DFT results

GFN1-xTB (tight binding) predicts that WMoS4 [P-6m2] (+1% biaxial strain in the (0001) plane) (remark: doubtful: it relaxed to a cell whose proportions differ from the given one's by over 8%) has a volume of 17.6 Å³/atom.

GGA-PBEsol predicts that BaMnSb2 [I4/mmm] (+1.5% uniaxial strain along [110]) has a volume of 29.2 Å³/atom. Experiment gives unstrained BaMnSb2 (I4/mmm) a volume of 31.22 Å³/atom (diffraction).

MACE-MPA-0 (machine-learned potential) gives TiCo2Al [P4/mmm] a shear modulus (Hill average) of 80.00 GPa, a Young's modulus (Hill average) of 209.0 GPa, an elastic constant C11 of 304.6 GPa, an elastic constant C12 of 103.2 GPa, an elastic constant C13 of 148.5 GPa and an elastic constant C33 of 215.1 GPa.

GGA-PBEsol predicts that Ga2Al5As7 [No. 5] (under biaxial strain of -1.5% in the (100) plane) has a mean electron effective mass of 0.33 m_e.

PET-OMat-S (machine-learned potential) predicts that ThGa2 [No. 191] ((0001) plane strained biaxially by +1.5%, remaining dimensions unchanged) has a lowest optical phonon at the zone centre (negative if imaginary) of 37.18 cm⁻¹.

PBE+D3(BJ) gives K2Na2OI2 [I4/mmm] (remark: doubtful: it includes the strain energy of another functional's geometry) a formation energy of -1.44 eV/atom.

PET-OMAD-S (machine-learned potential) gives HfTiMo2CN3 [P3m1] (+2.4% uniaxial strain along [1-100]) a volume of 10.4 Å³/atom.

PBE+U predicts that NiVO3F2 [No. 63] has a lattice constant a of 3.352 Å, a lattice constant b of 9.867 Å and a lattice constant c of 10.42 Å.

GGA-PBE predicts that NaTaO3 [No. 161] has a density of 6.851 g/cm³, a mean distance to the nearest neighbour of 2.047 Å, a lattice constant a of 5.544 Å, a lattice constant c of 13.77 Å and a mean distance from the Na site to its 6 nearest neighbours of 2.551 Å. As measured, NaTaO3 (perovskite type, Pnma) has a density of 7.119 g/cm³ (X-ray cell volume).

GW (G0W0@PBE) gives LaYAl2O6 [No. 123] (under biaxial strain of +3% in the (001) plane) a calculated smallest direct gap of 4.554 eV.

LDA gives Pt4SSeTe6 [No. 6] a density of states within about 0.4 eV of the Fermi level of 0.398 states/eV per atom.

PBE+D3 gives CdZn2O3 [No. 8] (+2.25% uniaxial deformation along [100], cell otherwise fixed) a calculated band gap of 0.34 eV.

GGA-PBEsol gives Cd3SeTe2 [No. 44] a formation energy of -0.43 eV/atom.

rSCAN gives BiAl3O6 [No. 6] a mean electron effective mass of 0.79 m_e.

r²SCAN gives NaSb [No. 14] (under biaxial strain of -0.8% in the (100) plane) a hole mass (harmonic mean over directions) of 0.684 m_e, an energy relative to the unstrained cell of 0.607 meV/atom and a mean in-plane stress, positive in tension of -0.408 GPa.

GGA-PBEsol gives HfNbCN [No. 123] a lowest optical phonon at the zone centre (negative if imaginary) of 174.6 cm⁻¹.